When rhombohedral ordered Mg₀.₄Zn₀.₆Se₀.₈Te₀.₂ [R3m, #160] is calculated with HSE06, the calculated minimum vertical band gap is 1.526 eV. We ran HISS on a freestanding sheet of monoclinic TeSe₂ [C2, #5] (1-layer) and found that its calculated minimum vertical band gap is 3.093 eV and its direction-averaged hole mass m_h (harmonic mean) is 1.318 m0. We ran HSE12 on cubic Cs₂AgRhF₆(110) surface [Fm3̄m, #225] (12.4 Å thin film) and found that its calculated minimum vertical band gap is 3.783 eV. When the (001) surface of RbZnI3 [C2/m] (17.5 Å film) is calculated with HSE06, the calculated minimum vertical band gap is 4.338 eV. We ran HISS+SOC on rhombohedral Cs₄ZnAs₂ [R3̄m, #166] and found that its calculated minimum vertical band gap is 1.624 eV and its direction-averaged hole mass m_h (harmonic mean) is 1.314 m0. We ran HISS+SOC on BiNbO4 [C2/c] and found that its calculated minimum vertical band gap is 4.061 eV and its direction-averaged hole mass m_h (harmonic mean) is 0.698 m0. Measurements on BiNbO4 (P-1) find an optical gap of 3.36 eV (at an unstated temperature, by diffuse reflectance, on a polycrystal). When monoclinic Ca₆SeTe₅(010) surface [C2/m, #12] (6.6 Å thin film) is calculated with HSE06, the calculated minimum vertical band gap is 1.713 eV. We ran evGW0@r2SCAN on chalcopyrite-ordered GaAs₀.₅Sb₀.₅ and found that its calculated minimum vertical band gap is 1.270 eV. In experiments on GaAs0.5Sb0.5 (alloy, F-43m), the band gap is 0.81 eV. We ran LDA on orthorhombic BaSrCdPBi(110) surface [Cmc2₁, #36] (13.3 Å thin film) and found that its calculated minimum vertical band gap is 0.450 eV. We ran GAM on monoclinic ordered AgGaS₀.₅Se₁.₅(100) surface [C2, #5] (5.4 Å thin film) and found that its calculated minimum vertical band gap is 1.568 eV. We ran HSEsol+SOC on tetragonal BaZnTiSe₄ [P4/nbm, #125] and found that its calculated minimum vertical band gap is 2.925 eV. When tetragonal K₃VO₄(100) surface [I4̄2m, #121] (11.1 Å thin film) is calculated with HSE06, the calculated minimum vertical band gap is 4.314 eV. When In4GaAs4Sb [Cm] is calculated with HISS, the calculated minimum vertical band gap is 0.531 eV. When a (010) film of GaAlN2 (about 8 Å thick, with B for the outermost Ga) is calculated with HSE06, the calculated minimum vertical band gap is 2.446 eV. When the (010) surface of Pb2HgO2Cl2 [C2/m] (9.7 Å film) is calculated with TASK, the calculated minimum vertical band gap is 3.838 eV. When hexagonal PbCdSe₂(101̄0) surface [P6₃mc, #186] (7.3 Å thin film) is calculated with HSE06@PBE, the calculated minimum vertical band gap is 2.112 eV. When the (100) surface of LiAg3Cl4 [I-42m] (8.7 Å film) is calculated with PBEsol, the calculated minimum vertical band gap is 1.992 eV. We ran HISS on a sheet of In2TeSe [Cm] (4 layers) and found that its calculated minimum vertical band gap is 2.032 eV and its direction-averaged hole mass m_h (harmonic mean) is 1.654 m0. We ran HSE06 on triclinic BaI₄ [P1̄, #2] and found that its calculated minimum vertical band gap is 2.386 eV. When the (010) surface of Pb2CdSeTe2 [Imm2] (6.2 Å film) is calculated with LDA, the calculated minimum vertical band gap is 0.552 eV. When trigonal ordered In₀.₂₅Al₀.₇₅P₀.₂₅As₀.₇₅(112̄0) surface [P3m1, #156] (4.0 Å thin film) is calculated with LDA, the calculated minimum vertical band gap is 2.068 eV. When trigonal ordered In₀.₂₅Al₀.₇₅As₀.₇₅Sb₀.₂₅ [P3m1, #156] is calculated with GAM, the calculated minimum vertical band gap is 0.468 eV. When the (100) surface of Fr2RbNbTe4 [I-42m] (18.4 Å film) is calculated with HSEsol (remark: doubtful: the cells may differ in a second way, such as a distortion that only some of them made, so their differences needn't come from the stated change), the calculated minimum vertical band gap is 1.823 eV. When monoclinic SrCuInSe₃ [P2₁/m, #11] is calculated with PBEsol, the calculated minimum vertical band gap is 0.159 eV.